First-principles data

Formula, Space group, lab value, Functional, Compression modulus [GPa]
CoSb2O3Br2, "P-1, No. 2", -, r2SCAN+U+rVV10, 28
Li2LaZn2Si2, "R-3m, No. 166", -, r2SCAN meta-GGA, 54
alabandite (MnS), -, "bulk modulus = 74 GPa (powder, X-ray diffraction in a diamond anvil cell)", r2SCAN meta-GGA, 84
Cu2Sb-type MnAlGe, "P4/nmm, No. 129", -, r2SCAN meta-GGA, 110
Ca10(PO4)6Se, "P-3, No. 147", -, r2SCAN meta-GGA, 89
Nb2Pd3, "I4/mmm, No. 139", -, r2SCAN meta-GGA, 195
rutile SnO2, P42/mnm, "bulk modulus = 212.31 GPa (rutile, 298 K, adiabatic, Hill average from single-crystal constants, ultrasonic pulse)", r2SCAN meta-GGA, 207
MnSeO3, "Pnma, No. 62", -, r2SCAN+U, 88